Computed values

1. TaNb<sub>3</sub>AsP<sub>3</sub> (Pmm2, No. 25): r2SCAN cell parameter a 3.354 Å, lattice constant b 3.374 Å, unit cell dimension c 11.53 Å, density ρ 7.989 g/cm^3, nearest-neighbor distance averaged over all atoms 2.545 Å
2. InVSe<sub>2</sub> (P-6m2, No. 187), +1.5% [0001]/[1-100] shear strain: HSE06 min. optical phonon freq. at Γ (imag. as negative) 23.52 cm^-1
3. NaNbF<sub>6</sub> (sodium hexafluoroniobate) (Fm-3m, No. 225): RS-DDH calculated energy gap 11.2 eV
4. BaAuIn<sub>3</sub> (I4mm, No. 107), biaxial ε<sub>∥</sub> = -1%, (110) plane: PET-MAD-S 1.6 (machine-learned potential) min. optical phonon freq. at Γ (imag. as negative) 47.64 cm^-1
5. Ta<sub>2</sub>WMo (Fm-3m, No. 225): r2SCAN formation enthalpy -0.1 eV atom⁻¹
6. NiCu<sub>2</sub> (P-3m1, No. 164): OFR2 average volume per atom 11 Å^3/atom
7. Hf<sub>2</sub>N<sub>2</sub>O (I4/mmm, No. 139): PBEsol on HSE06 bands + SOC orientation-averaged electron mobility at 300 K 182.0 cm²/Vs, electron mobility perpendicular to the c axis at 300 K 271.8 cm²/Vs, μ<sub>e</sub> along c at 300 K 2.456 cm²/Vs, p-type carrier mobility at 300 K (orientational average) 74.85 cm²/Vs, μ<sub>h</sub> (⊥ c, 300 K) 112.1 cm²/Vs, 300 K hole mobility along the crystallographic c axis 0.388 cm²/Vs
8. BaMg<sub>2</sub>O<sub>3</sub> (Immm, No. 71): r2SCAN+D3(BJ) average volume per atom 13 Å^3/atom
9. CrB-type YGe (Cmcm): r2SCAN intrinsic resistivity at 300 K 29 μΩ·cm [experiment: resistivity = 79 μΩ cm (298 K)]
10. Ga<sub>6</sub>As<sub>5</sub>Sb (Pmm2, No. 25): GFN1-xTB (tight binding) min. optical phonon freq. at Γ (imag. as negative) 35.61 cm^-1
11. Sr<sub>2</sub>AlAsO<sub>6</sub> (Fm-3m, No. 225): r2SCAN+D3(BJ)-ATM average volume per atom 11 Å^3/atom
12. AgNCO (P2<sub>1</sub>/m, No. 11), uniaxial strain ε = -3% along [100]: r2SCAN+D3(BJ) (remark: without LO-TO splitting) highest phonon wavenumber at q = 0 (without LO–TO splitting) 2250 cm^-1 [experiment: unstrained AgNCO (P21/m): highest zone-centre phonon = 2152 cm⁻¹ (powder, FT-IR absorption)]
13. CoV<sub>2</sub>S<sub>6</sub> (C2/m, No. 12), using the MnV<sub>2</sub>S<sub>6</sub> cell parameters: rVV10 nearest-neighbor distance averaged over all atoms 2.274 Å, mean distance between the cobalt site and the 6 closest atoms 2.313 Å
14. Ta<sub>2</sub>TiSi<sub>3</sub>C<sub>6</sub> (P3m1, No. 156): MACE-MPA-0 (machine-learned potential) compression modulus 163 GPa
15. zinc-blende cupric oxide: PET-OMAD-S (machine-learned potential) average volume per atom 11 Å^3/atom [experiment: CuO (C2/c): volume = 9.85 Å³/atom (diffraction)]
16. K<sub>2</sub>InCoO<sub>4</sub> (Cm, No. 8): r2SCAN (remark: doubtful) m<sub>h</sub>* (harmonic average over directions) 9.307 mₑ
17. CaPdH<sub>4</sub> (Immm, No. 71): r2SCAN0 calculated energy gap 2.5 eV
18. CdZn<sub>3</sub>O<sub>4</sub> (P-4m2, No. 115), +1% strain along [001], no Poisson relaxation: r2SCAN min. optical phonon freq. at Γ (imag. as negative) 65.53 cm^-1
19. Y<sub>2</sub>BiO<sub>2</sub> (I4/mmm, No. 139): LDA average volume per atom 19 Å^3/atom
20. K2AgTlI4 (P2/m): r2SCAN calculated direct band gap 3.192 eV
21. Mg<sub>2</sub>LiInS<sub>4</sub> (I-42m, No. 121): PBEsol average volume per atom 23 Å^3/atom
22. AlInN<sub>2</sub> (Pmn2<sub>1</sub>, No. 31): PBEsol VRH shear modulus G 80.57 GPa, Hill Young's modulus E<sub>H</sub> 207.5 GPa, ν<sub>VRH</sub> 0.288, empirical-model Hv 12.17 GPa, polycrystalline longitudinal elastic wave velocity v<sub>l</sub> 6.988 km/s
23. FrK<sub>2</sub>I<sub>2</sub>Cl (Cm, No. 8): r2SCAN Γ-point frequency of the computational cell's topmost phonon branch 144.2 cm^-1
24. ZrRuSn (P-62m, No. 189): WC electronic density of states near the Fermi level (within about 0.2 eV) 0.565 states/eV per atom